crystal & symmetry & system & functional & result & observed \\
\hline
rock-salt ZrN & - & - & DFT-PBEsol & electronic DOS in a window of about ±0.2 eV centered on the Fermi energy 0.329 states/eV per atom; mean carrier speed at the Fermi energy 10.28 10⁵ m/s & - \\
PbSiGe$_{2}$ & P$\bar{4}$m2, no. 115 & (001) in-plane biaxial strain of +0.5% & DFT (LDA) & electronic DOS in a window of about ±0.2 eV centered on the Fermi energy 0.045 states/eV per atom; energy relative to the unstrained structure 0.396 meV per atom; average of the two in-plane principal stresses (tension taken as positive) 0.539 GPa & - \\
Ru2Cl3I3 & Amm2 & - & DFT (LDA) & electronic DOS in a window of about ±0.2 eV centered on the Fermi energy 0.701 states/eV per atom & - \\
Ba2CaReS6 & I4/m & - & rev-vdW-DF2 & electronic DOS in a window of about ±0.2 eV centered on the Fermi energy 0.498 states/eV per atom & - \\
TiAl & R$\bar{3}$m, no. 166 & - & DFT-r2SCAN & electronic DOS in a window of about ±0.2 eV centered on the Fermi energy 1.029 states/eV per atom; mean carrier speed at the Fermi energy 2.927 10⁵ m/s; energy per atom referenced to the P$\bar{6}$m2 structure 70.79 meV per atom & - \\
Co$_{3}$Sn$_{3}$Si & Cm, no. 8 & (001) in-plane biaxial strain of +2% & DFT-r2SCAN & electronic DOS in a window of about ±0.2 eV centered on the Fermi energy 0.569 states/eV per atom; energy relative to the unstrained structure 7.017 meV per atom; average of the two in-plane principal stresses (tension taken as positive) 3.220 GPa & - \\
Mo2N & I41/amd & +2% biaxial strain in the (001) plane & DFT-r2SCAN & electronic DOS in a window of about ±0.2 eV centered on the Fermi energy 0.634 states/eV per atom; energy relative to the unstrained structure 14.22 meV per atom; average of the two in-plane principal stresses (tension taken as positive) 9.566 GPa & - \\
LaCrGe$_{3}$ & P6$_{3}$/mmc, no. 194 & ε_[11$\bar{2}$0] = -3%, uniaxial & DFT-PBE & electronic DOS in a window of about ±0.2 eV centered on the Fermi energy 0.400 states/eV per atom; spin polarization near the Fermi level -45.27 %; maximum atom-resolved spin moment 1.553 μ_B; energy relative to the unstrained structure 10.44 meV per atom; tension-positive uniaxial stress -5.712 GPa & unstrained LaCrGe3 (hexagonal BaNiO3-type, P63/mmc): ordered moment 1.25 μB (for Cr) \\